Computed values

formula	space group	theory	remark	volume per atom [Å3/atom]	measured
ordered Sc$_{0.75}$In$_{0.25}$N	C2/m	DFT (PBE)	-	11.9	-
sperrylite (PtAs$_{2}$)	-	DFT (PBEsol)	-	17.8	volume = 17.71 Å³/atom (diffraction)
PtNi$_{3}$Al$_{4}$	Cmmm	DFT (PBEsol)	-	12.4	-
TiNiAl$_{2}$	I4/mmm	MEAM (force field)	doubtful: it relaxed to a cell whose proportions differ from the given one's by over 8%	15.0	-
TeSe$_{2}$	C2	DFT-LDA	doubtful: it relaxed to a cell whose proportions differ from the given one's by over 8%	25.7	-
Fe2Ni3	C2/m	EAM (force field)	-	10.6	-
Bi2SbAsS4I4	Pm	PET-OMat-S+D3(BJ) (machine-learned potential)	-	28.9	-
ordered As$_{2}$S$_{1.5}$Se$_{1.5}$	Cm	PET-MAD-S 1.6+D3(BJ) (machine-learned potential)	-	23.3	-